DFT results

DFT (PBE) run on cubic BaPbO3 in Pm-3m finished: cell volume per atom = 16 Å³/atom; vs measured: BaPbO3 (C2/m): volume = 15.47 Å³/atom (diffraction)
DFT (PBE) run on Ba3TlO in Pm-3m finished: ρ = 6.22 g/cm³, formation energy with respect to competing phases = -12 meV/atom, atomization energy per atom = 3.36 eV per atom, D(EF) = 1.20 per eV per atom
DFT (PBE) run on PbF2 in Cmcm finished: enthalpy of formation = -2.2 eV per atom; vs measured: PbF2 (orthorhombic, Pnma): formation enthalpy = -677 kJ/mol, or -2.34 eV/atom
DFT (r2SCAN) run on Sr2Lu6O11 in P1 finished: enthalpy of formation = -3.6 eV per atom
DFT (r2SCAN) run on CrAuSe2 in P6_3/mmc finished: maximum altermagnetic splitting ΔE_max = 0.06 eV, energy gain of the most stable altermagnetic configuration over the lowest non-altermagnetic one = 2.9 meV per magnetic atom
DFT (r2SCAN) run on PbAuPr in P6_3/mmc finished: enthalpy of formation = -0.7 eV per atom
r²SCAN+rVV10 run on LaRb3I3Br3 in C2/c finished: magnetic moment = 0.0 Bohr magnetons per atom
r²SCAN+U run on MnTiO4 in I41/a finished: computed electronic band gap = 0.9 eV
hybrid DFT (HSE06) run on Pb3S2Br2 in R-3m finished: computed Eg (direct) = 1.61 eV
r²SCAN+rVV10 run on HeLiBr in P6_3mc finished: enthalpy of formation = -1.1 eV per atom
DFT (PBE) run on Bi2SiO5 in Cmc21 finished: ρ = 7.49 g/cm³, formation energy with respect to competing phases = 17 meV/atom, atomization energy per atom = 4.97 eV per atom
r²SCAN+U+rVV10 run on Fe2CaSrO4 in P4/mmm finished: ρ = 4.85 g/cm³, formation energy with respect to competing phases = 33 meV/atom
hybrid DFT (HSE06) run on PtZnO2 in P4_2/mmc finished: computed Eg (direct) = 2.31 eV
DFT (PBEsol) run on Au3KSe2 in P-3m1, compare: mixture finished: V0 (PBEsol) = 26.94 Å³/atom, PBEsol formation enthalpy ΔHf at 0 K = -0.349 eV per atom
DFT (r2SCAN) run on CuMnO5S in C2/c finished: cell volume per atom = 11 Å³/atom
r²SCAN+U+rVV10 run on VRaHO2 in P4/mmm finished: enthalpy of formation = -2.1 eV per atom
r²SCAN+U+rVV10 run on NiAcLaO4 in I4mm finished: enthalpy of formation = -3.0 eV per atom
DFT (r2SCAN) run on AgCuZr2S4 in C2/m finished: cell volume per atom = 18 Å³/atom
r²SCAN+rVV10 run on hexagonal U3O8 finished: shear elastic modulus = 54 GPa, elastic modulus (E) = 148 GPa; vs measured: U3O8 (Amm2): Young's modulus = 172.2 GPa (293 K)
r²SCAN+U+rVV10 run on NbMnBr6 in R3 finished: enthalpy of formation = -1.1 eV per atom
G0W0 with the Wannier-Mott model (from r²SCAN) run on MoSi2N4 in P6_3/mmc (remark: with the Wannier-Mott model standing in for that equation, estimated for the indirect exciton, with the direct one at 2.59 eV) finished: computed optical band gap (G0W0-BSE) = 2.20 eV; vs measured: MoSi2N4 (P-6m2): band gap = 1.94 eV (film, 2D layer grown by CVD)
hybrid DFT (HSE06) run on AlH3 in R-3c finished: computed Eg (direct) = 3.64 eV, ρ = 1.50 g/cm³, formation energy with respect to competing phases = 6 meV/atom; vs measured: optical gap = 3.72 eV (powder, UV-vis diffuse reflectance absorption edge), density = 1.48 g/cm³
r²SCAN+rVV10 run on MnMgSbF7 in P1 finished: enthalpy of formation = -3.0 eV per atom
optB86b-vdW run on AgNa2Br3 in P4/nmm finished: enthalpy of formation = -1.1 eV per atom